Calculated properties

pyrochlore O7Sn2Ta2 / hybrid DFT (HSE06) / calculated bandgap 2.31 eV
BKLi2O3 (space group Pnma) / DFT (r2SCAN) (remark: may include the filling of a band) / deintercalation potential of the least strongly bound Li atom 4.34 V / E_bind (least tightly bound Li atom) 4.34 eV
ErPbPd (space group P-62m) / DFT (r2SCAN) / ΔHf -0.81 eV atom⁻¹
AlLiNa2P2 (space group Cmce) / r²SCAN+rVV10 / mean atomic volume 18.6 Å³ per atom; vs lab value: volume = 19.00 Å³/atom (diffraction)
BiTbTe3 (space group R3m) / r²SCAN+rVV10 / modulus of rigidity (G) 20 GPa / tensile modulus 48 GPa
Fe3Mo6N2Ni (space group P21), (110) facet / RPBE / RPBE adsorption energy of N -1.46 eV
Rh2SnV (space group I4/mmm) / DFT (r2SCAN) / volumetric mass density 10.23 g/cm³ / energy relative to the most stable decomposition products -24 meV per atom / cohesive energy per atom 5.19 eV atom⁻¹ / DOS at EF 0.37 per eV per atom
Ho2S3 (space group Pnma) / hybrid DFT (HSE06) (remark: 4f levels left out) / calculated minimum direct energy gap 1.37 eV / calculated Eg (with SOC) 1.34 eV; vs lab value: Ho2S3 (monoclinic, P21/m): band gap = 2.58 eV
NbNi9Sc2 (space group P4/mmm), (113) facet, slab: large / RPBE / RPBE adsorption energy of H -0.782 eV
wurtzite-stannite Cu2GeHgS4 (space group Pmn21) / hybrid DFT (HSE06) / calculated minimum direct energy gap 1.24 eV / calculated Eg (with SOC) 1.23 eV / volumetric mass density 5.43 g/cm³ / energy relative to the most stable decomposition products -20 meV per atom; vs lab value: band gap = 1.6 eV (high-temperature orthorhombic), density = 5.526 g/cm³ (wurtz-stannite, 300 K, X-ray)
Cu2GaInS4 (space group I-42m) / DFT (r2SCAN) / ΔHf -0.68 eV atom⁻¹
Ag2GaInSe2Te2 (space group C2) / HSE06 with spin-orbit coupling where it matters, averaged at 300 K, over all directions / avg. mh* at the HSE06 level 0.60 m_e
C2CoEr (space group Amm2), (211) facet, spin polarisation off / DFT (r2SCAN) / surface energy 1.99 J m-2
Sc2Mn2C3 (space group C2/m), interstitial He / DFT (r2SCAN) / change in the cell's net magnetic moment due to a single helium interstitial 0.00 μ_B
Cs2Li2P2Se6 (space group C2/m) / DFT (r2SCAN) / magnetization M 0.00 μ_B/atom
BSe2Th3 (space group C2/m) / r²SCAN+rVV10 / bulk modulus 100 GPa
LiMg6ScO8 (space group P4/mmm) / r²SCAN+U, scaled to measurement / Eem(Mn²⁺) from r²SCAN+U 1.66 eV
CN3Sc8 (space group R-3m) / r²SCAN+rVV10 / magnetization M 0.00 μ_B/atom
HfTeO5 (space group Cc) / hybrid DFT (HSE06) / calculated bandgap 3.09 eV
C48Cr47Se (space group P-62m), spin polarisation off / DFT (r2SCAN) / volumetric mass density 6.50 g/cm³ / cohesive energy per atom 5.38 eV atom⁻¹ / DOS at EF 0.289 per eV per atom
Mg3(BO3)2 (space group Pnnm) / G0W0 from r²SCAN / calculated smallest direct gap from G0W0 with spin-orbit coupling 9.30 eV / calculated G0W0+SOC direct–fundamental gap difference 0.36 eV
HfAu2 (space group Immm) / DFT (r2SCAN) / calculated bandgap 0.00 eV
SnB4O7 (space group Pmn21) / a search for surface states (r²SCAN) / calculated intrusion of empty surface bands into the bulk gap 1.24 eV / calculated in-gap extent of occupied surface states above the bulk VBM 0.00 eV / calculated total extent of surface states into the band gap 1.24 eV
HfO4Zn2 (space group P4122), ion: Cu, by: interstitial, directions: 1 / HSE06 (on a learned potential's structures, which DFT didn't relax again where its forces were small, with any size correction from that potential's own relaxations, and in HSE06's lattice) / lowest barrier to long-range interstitial Cu migration with the HSE06 hybrid functional 0.218 eV
Pb(HCO2)2 (space group P212121) / r²SCAN+rVV10 / magnetization M 0.00 μ_B/atom
Ge4Ni3Sc2 (space group Cmce) / DFT (r2SCAN) / ΔHf -0.60 eV atom⁻¹
La10Se19 (space group P42/n), (001) facet / the study of adsorption in HSE06+D4 (starting from r²SCAN+rVV10's structures) / HSE06+D4 adsorption energy of oxygen 1.07 eV / HSE06+D4 adsorption energy of sulfur 0.12 eV / oxygen adsorption energy minus sulfur adsorption energy using HSE06 with the D4 dispersion correction 0.946 eV
KCdGe (space group P21/c) / DFT (r2SCAN) / volumetric mass density 4.45 g/cm³ / energy relative to the most stable decomposition products 78 meV per atom / cohesive energy per atom 2.07 eV atom⁻¹ / DOS at EF 0.07 per eV per atom
Ba2SeO5 (space group I4mm) / hybrid DFT (HSE06) / calculated bandgap 3.86 eV
Nb4O13Tl4 (space group F-43m), neutral V(O) / DFT (r2SCAN) / vacancy-induced change in total magnetic moment -3.2 μ_B
LaNaS2 (space group I41/amd) / r²SCAN+rVV10 / ΔHf -2.13 eV atom⁻¹
BeCd2Te3 (space group Cmc21) / hybrid DFT (HSE06) / calculated bandgap 2.31 eV